| Formula | Symmetry | System | observed | Theory | Remark | Result |
|---|---|---|---|---|---|---|
| Mo3Si4 | #139 | (112) slab | - | r²SCAN | - | E_vac − E_F 4.15 eV |
| Ba4SrO5 | #87 | - | - | r2SCAN+rVV10 | - | bulk modulus K 81 GPa |
| SrLaZnRuO6 | #216 | - | - | HSE | - | calculated E_g^dir 2.64 eV |
| pyrochlore Y2Ge2O7 | Fd-3m | - | - | MPB, on r2SCAN with the gap of HSE06 | - | lower wavelength bound of a waveguide's anomalous-dispersion regime 539 nm |
| LiSmTe2 | #166 | - | - | HSE | 4f levels left out | calculated band gap 1.37 eV |
| CsInI2 | #166 | - | - | HSE | - | calculated band gap 3.09 eV |
| FeCrWO6 | P42nm | - | - | r2SCAN+U | - | magnetic moment per atom 0.22 μB/atom |
| half-Heusler MgPtSb | F-43m | - | - | r²SCAN | - | bulk modulus K 105 GPa |
| Ti4Ni3 | R-3 | - | - | r²SCAN | - | magnetic moment per atom 0.00 μB/atom |
| Ce5Hf2O12 | #12 | - | - | r²SCAN | - | cutoff MFP giving half of the total lattice thermal conductivity at room temperature by the BTE with the r2SCAN meta-GGA 47.2 nm; four-phonon scattering rate of heat-carrying phonons normalized to their total rate at room temperature (Boltzmann equation, r2SCAN functional) 3.6 % |
| PrPdSb | #194 | - | - | Meep, on r2SCAN | - | polarization extinction ratio (PER) of the wire grid at 365 nm 29.6 dB; wire-grid transmission for the passed polarisation at 365 nm 65 % |
| tetragonal barium molybdate | - | - | highest zone-centre phonon 892 cm⁻¹ (spontaneous Raman) | r2SCAN+U | - | wavenumber of the strongest IR band 813 cm⁻¹; integrated molar absorption coefficient of the strongest IR line 2230 km/mol per formula unit; volume-normalised total infrared band strength 39.35 km/mol per Å³; strength of the most intense infrared absorption line normalised to the summed strength of all lines 56 %; highest Γ-point phonon frequency without LO–TO splitting 908 cm⁻¹ |